First-principles data

crystal, symmetry, case, theory, remark, result, experiment
Pt2S2SeTe, Pm, "As substituting for Te, 1 in 4", PBE+D3(BJ), -, substitutional energy 0.07 eV, -
Janus SnSSe, -, "P_Se defect, 11.1% P-doped, under +0.75% (0001) epitaxial strain", PBEsol, -, theoretical width of the largest electronic gap close to EF 0.359 eV; theoretical energy gap between occupied and unoccupied states 0.000 eV, "SnSSe (alloy, P-3m1): band gap = 1.59 eV (nanostructure, diffuse reflectance)"
Cd4HgS5, R3m, -, PET-OMat-S+D3(BJ) (machine-learned potential), -, bulk elastic modulus 58 GPa, -
c-boron arsenide, -, "(110) slab, 8.4 Å thick film", PET-MAD-S 1.6 (machine-learned potential), -, surface energy 1.61 J m⁻², -
GaBAs2, R3m, "V_Ga^× defect, 28-atom cell, chemical potentials of the pure elements", PBE, -, defect formation enthalpy ΔHf 1.32 eV, -
monoclinic InGaO3, -, -, LAK, doubtful: it includes the strain energy of another functional's geometry, formation enthalpy -2.12 eV per atom, -
CdHgTe2, P3m1, "(11-20) slab, 9.1 Å thick film", optB88-vdW, -, electron affinity 3.84 eV, -
MoSeTe, P3m1, "sheet, 4 layers", LDA, doubtful, work function φ 4.39 eV, -
rock-salt NaCl, Fm-3m, -, SCAN, -, volume per atom 22.1 Å³ per atom, "volume = 22.43 Å³/atom (298 K, diffraction)"
TiWN2, P-6m2, "(11-20) slab, 5.7 Å thick film", PBEsol, -, work function φ 4.26 eV, -
CoCu2, I4/mmm, "(110) slab, 3.5 Å thick film", revPBE, -, magnetization M 0.60 μB/atom, -
HfTi3O8, Cmmm, "neutral Ti vacancy (site 1 of 2), 24-atom cell, from the pure elements", PET-OMat-S (machine-learned potential), -, defect formation enthalpy ΔHf 14.69 eV, -